Calculations on a neutral Ge-on-W antisite (Ge$_\text{W}$) (next to 1 Ge and 9 Si) in orthorhombic W$_{3}$MoGeSi$_{7}$ (space group Pmm2, orthorhombic) (24-atom cell, from the pure elements) with GGA-PBE (remark: doubtful: it includes the strain energy of another functional's geometry) yield a defect formation energy of 5.24 eV. With MACE-MPA-0 (machine-learned potential), we obtain for hexagonal Be (space group P6$_{3}$/mmc, hexagonal) a volume per atom of 7.8 Å^3/atom. Experiment gives it a volume of 8.11 Å³/atom (diffraction). Calculations on Co substituting for Pd (next to 4 Ni and 8 Pd) in Pd3Ni5 (space group Pm) (16.7% Co) with GGA-PBEsol yield an average DOS within approximately ±0.4 eV of the Fermi level of 1.566 states/eV per atom, a spin polarisation near the Fermi level of -68.40 %, a total spin magnetic moment of the cell of 10.27 μB and a highest spin moment of any atom of 1.929 μB. Calculations on the (010) face of orthorhombic NbTiO$_{4}$ (space group Cmmm, orthorhombic) (10.2 Å film) with r²SCAN yield a surface formation energy of 0.70 J/m². With PBE0@PBE, we obtain for a sheet of Janus SnSSe (space group P3m1) (2 layers) (remark: doubtful) an electron affinity (EA) of 5.07 eV. With PBE+D4, we obtain for monoclinic CdMg$_{4}$O$_{5}$ (space group Cm, monoclinic) (remark: doubtful) a directionally averaged hole effective mass (harmonic mean) of 2.304 m0. Calculations on the (11-20) face of trigonal In$_{2}$AsP (space group P3m1, trigonal) (4.2 Å film) with r2SCAN+rVV10 yield a theoretical energy band gap of 2.16 eV. Calculations on the (110) face of cubic ZrPtSi (space group F-43m, cubic) (10.7 Å film) with HSE06@PBE (remark: doubtful: the step to a band edge, which was taken from another method's bands, may not hold here) yield a VBM depth below vacuum of 3.89 eV. Calculations on InGaAl2O6 (space group Cm) with SevenNet-l3i5 (machine-learned potential) yield a Debye temperature Θ$_{D}$ from the average sound velocity of 557.2 K. With optB88-vdW, we obtain for a neutral missing S atom (v$_\text{S}$) (next to 4 Pb and 2 Sn) in orthorhombic SnPb$_{3}$S$_{4}$ (space group Cmmm, orthorhombic) (32-atom cell, from the pure elements) a defect formation energy of 2.41 eV. With HSE, we obtain for monoclinic HfZrTi$_{2}$S$_{8}$ (space group Pm, monoclinic) a theoretical largest gap near E$_{F}$ of 1.335 eV and a theoretical E$_{gap}$ (HOMO-LUMO) of 1.335 eV. Calculations on a neutral missing Ge atom (v$_\text{Ge}$) (next to 1 Ge and 3 Si) in monoclinic Ge$_{2}$Si$_{5}$ (space group C2/m, monoclinic) (42-atom cell, Si-rich) with GGA-PBE yield a defect formation energy of 3.27 eV. With SCAN, we obtain for hexagonal SiGeO$_{4}$ (space group P6$_{3}$mc, hexagonal) (remark: doubtful: it includes the strain energy of another functional's geometry) a SiO$_{2}$–GeO$_{2}$ mixing energy (P63/mmc endmembers as reference) of 7.364 meV/atom. With r²SCAN, we obtain for Mg5Se2Te3 (space group C2/m) a theoretical direct gap E$_{g}$,dir of 1.471 eV. With PBE+D3(BJ), we obtain for CsK2Na (space group P4/mmm) an average DOS within approximately ±0.4 eV of the Fermi level of 0.848 states/eV per atom and a CsK$_{3}$–CsNa$_{3}$ mixing energy (P4/mmm endmembers as reference) of 2.846 meV/atom. With GGA-PBE, we obtain for a neutral Ge-on-Si antisite (Ge$_\text{Si}$) in trigonal SiGe$_{7}$ (space group P3m1, trigonal) (72-atom cell) a theoretical E$_{gap}$ (HOMO-LUMO) of 0.059 eV. Calculations on the (11-20) face of rhombohedral ZnGePAs (space group R3m, rhombohedral) (3.9 Å film) with GGA-PBEsol yield a VBM depth below vacuum of 5.47 eV. Calculations on monoclinic MnSnSbAsO$_{8}$ (space group Cm, monoclinic) with r²SCAN yield a net magnetic moment μ of 0.42 μ_B/atom. Calculations on the (11-20) face of trigonal Pd$_{2}$AgSn$_{2}$ (space group P3m1, trigonal) (6.7 Å film) with r²SCAN (remark: doubtful: it includes the strain energy of another functional's geometry) yield a surface formation energy of 0.89 J/m². With GGA-PBEsol, we obtain for cubic LiCoSc$_{2}$ (space group Fm-3m, cubic) an average DOS within approximately ±0.4 eV of the Fermi level of 0.656 states/eV per atom. Calculations on the (11-20) surface of anti-CdCl2-type Cs2O (space group R-3m) (8.3 Å film) with GGA-PBE yield an electron affinity (EA) of 1.35 eV. As measured, Cs2O (R-3m) has an electron affinity of 0.6 eV (n-type). With GGA-PBEsol, we obtain for substitutional Cd on the Al site (Cd$_\text{Al}$) in zinc-blende AlN (1 in 27) a substitution energy of 5.77 eV. With HSEsol, we obtain for As substituting for S (site 2 of 2) in 4H-SnS2 (space group P63mc) (1 in 16) (remark: doubtful) a theoretical largest gap near E$_{F}$ of 0.452 eV and a total spin magnetic moment of the cell of 1 μB. In the lab, undoped SnS2 (4-layer polytype, P63mc) shows a band gap of 2.22 eV (optical absorption). With PET-OMat-S+D3(BJ) (machine-learned potential), we obtain for orthorhombic TaIrS$_{4}$ (space group Pmn2$_{1}$, orthorhombic) a Voigt–Reuss–Hill shear modulus of 29.79 GPa and an E$_{Hill}$ of 75.22 GPa. With PBE+D4, we obtain for the (11-20) face of rhombohedral MgCdSSe (space group R3m, rhombohedral) (8.3 Å film) (remark: doubtful: it includes the strain energy of another functional's geometry) a surface formation energy of 0.56 J/m². Calculations on monoclinic Pb$_{2}$Sn$_{4}$Se$_{3}$Te$_{3}$ (space group P2/m, monoclinic) with GGA-PBEsol yield a unit-cell parameter a of 7.503 Å, a lattice constant b of 4.353 Å and a unit cell dimension c of 10.70 Å. With WC, we obtain for monoclinic Mg$_{2}$In$_{4}$SbAs (space group Cc, monoclinic) a formation energy from the elements of -0.11 eV/atom. Calculations on monoclinic MgZnSi$_{2}$O$_{6}$ (space group Cm, monoclinic) with GGA-PBEsol yield a theoretical energy band gap of 3.26 eV. Calculations on tetragonal RuO$_{2}$ (space group I4$_{1}$/amd, tetragonal) with GGA-PBEsol yield a volume per atom of 11.8 Å^3/atom. In the lab, RuO2 (P42/mnm) shows a volume of 10.45 Å³/atom (diffraction). With GGA-PBEsol, we obtain for monoclinic TaNbP$_{2}$ (space group Pc, monoclinic) a formation energy from the elements of -1.06 eV/atom. Calculations on the (110) surface of MnFe (space group Pm-3m) (5.9 Å film) with DFT-LDA yield a net magnetic moment μ of 1.46 μ_B/atom. With PW91, we obtain for tetragonal RuNiSi$_{4}$ (space group P4/mmm, tetragonal) an average DOS within approximately ±0.2 eV of the Fermi level of 0.359 states/eV per atom.